C11b TaNi2 by r²SCAN => cell volume per atom 12.9 A^3/atom [experimental value: volume 13.23 Å³/atom (diffraction)]
Pt2Ga3 (P-3m1) by r²SCAN => cell volume per atom 16.4 A^3/atom